[DFT-HSE06] SbSc₃ [Pm3̄n, no. 223] (remark: without LO-TO splitting): top zone-centre optical mode = 336 cm⁻¹
[rev-vdW-DF2] Ag₄Ba₃CaSn₄ [C2, no. 5]: DOS within ~0.4 eV of E_F = 0.367 states/eV per atom
[DFT-PBEsol] bct Si [I4/mmm, no. 139]: volume = 21.2 Å³/atom [experimental value: Si (Fd-3m): volume 20.02 Å³/atom (300 K, diffraction)]
[MACE-MPA-0 (machine-learned potential)] Cu₂IrTi [P4/nmm, no. 129]: volume = 13.8 Å³/atom
[PET-OMat-S (machine-learned potential)] Bi₂GaIn₂P [P3m1, no. 156]: Hill-averaged shear modulus G_H = 17.69 GPa, Hill Young's modulus E_H = 45.93 GPa, elastic stiffness coefficient c11 = 62.87 GPa, elastic stiffness coefficient c12 = 26.00 GPa, elastic stiffness coefficient c13 = 22.56 GPa, elastic stiffness coefficient c33 = 73.88 GPa
[DFT-r2SCAN] Al5P4As [I-4m2]: lowest zone-center optical phonon frequency (negative if imaginary) = 92.55 cm⁻¹, average κ_L at 300 K = 54.33 W m⁻¹ K⁻¹, phonon thermal conductivity perpendicular to the c-axis at 300 K = 64.97 W m⁻¹ K⁻¹, mean κ_lat of the monoisotopic crystal at T = 300 K = 54.33 W m⁻¹ K⁻¹
[PET-MAD-S 1.6 (machine-learned potential)] Ca₂PoTe [P4/mmm, no. 123]: formation energy referenced to the Fm3̄m phases of CaPo and CaTe = 3.502 meV/atom
[DFT-r2SCAN] RbNaZnF6 [P312], on the lattice of RbNaHgF6 (remark: doubtful: two programs disagree under PBEsol): ⟨d⟩ from the Zn site to its 6 NNs = 1.890 Å
[DFT-r2SCAN] Cd₂PbS₃ [Imm2, no. 44]: electron band mass = 0.66 m_e
[MACE-MPA-0 (machine-learned potential)] AgAl₄Ir₂Ni [Cmmm, no. 65]: lowest zone-center optical phonon frequency (negative if imaginary) = 74.35 cm⁻¹
[DFT-r2SCAN] MnVZn [I4mm, no. 107]: lowest zone-center optical phonon frequency (negative if imaginary) = 180.0 cm⁻¹
[DFT (LDA)] GeHgMg₂ [Fm3̄m, no. 225]: B_0 = 65 GPa
[DFT (LDA)] S₄Se₃Zn₇ [R3m, no. 160]: enthalpy of formation = -0.82 eV per atom
[DFT-r2SCAN] Cd₄Mg₂STe₅ [P3m1, no. 156]: lowest zone-center optical phonon frequency (negative if imaginary) = 19.49 cm⁻¹, direction-averaged optical dielectric constant = 6.349, zero-frequency electronic refractive index (directional average) = 2.520
[DFT-r2SCAN] Cd2Si2PSbAs2 [C2], -1% uniaxial strain along [010]: volume = 24.6 Å³/atom
[r2SCAN+rVV10] AgAu₂Zn [C2/m, no. 12] (remark: doubtful: it includes the strain energy of another functional's geometry): enthalpy of formation = -0.12 eV per atom
[MACE-MPA-0 (machine-learned potential)] B₂FeMn [Amm2, no. 38], (001) biaxial strain, ε = +4.5%: lowest zone-center optical phonon frequency (negative if imaginary) = 161.0 cm⁻¹
[DFT-r2SCAN] Ga₂HfLaPd₂ [P3̄m1, no. 164]: intrinsic resistivity at 300 K = 84.0 μΩ·cm
[DFT-HSE06] NbTiVW [F4̄3m, no. 216], pressurized to 3 GPa: lowest zone-center optical phonon frequency (negative if imaginary) = 150.7 cm⁻¹
[vdW-DF3-opt2] TlGaSSe [P63mc]: enthalpy of formation = -0.34 eV per atom
[DD-RSH-CAM] MgCd3SSe3 [R3m], +2% biaxial strain in the (0001) plane: theoretical energy band gap = 2.32 eV
[DFT (LDA)] MnSn₂ [P4/mmm, no. 123] (remark: not the ground state): enthalpy of formation = 0.28 eV per atom [experimental value: MnSn2 (tetragonal, I4/mcm): formation enthalpy -27.4 kJ/mol (298 K)]
[SevenNet-l3i5 (machine-learned potential)] C₂InNb₄Te [P6̄m2, no. 187]: Hill-averaged shear modulus G_H = 50.02 GPa, Hill Young's modulus E_H = 133.6 GPa, elastic stiffness coefficient c11 = 195.8 GPa, elastic stiffness coefficient c12 = 97.83 GPa, elastic stiffness coefficient c13 = 98.47 GPa, elastic stiffness coefficient c33 = 245.7 GPa
[optB88-vdW] Al₄TaTi₂ [I4/mmm, no. 139]: DOS within ~0.2 eV of E_F = 0.577 states/eV per atom